TmNi4B (P6/mmm): calculated and measured properties

Lattice constant a: lab: 4.96 Å (298 K) | calculated: PBE 4.929 Å
Volume: lab: 12.28 Å³/atom (diffraction) | calculated: r²SCAN 11.87 Å³/atom; PBE 12.15 Å³/atom
Lattice constant c: lab: 6.917 Å (298 K) | calculated: PBE 6.93 Å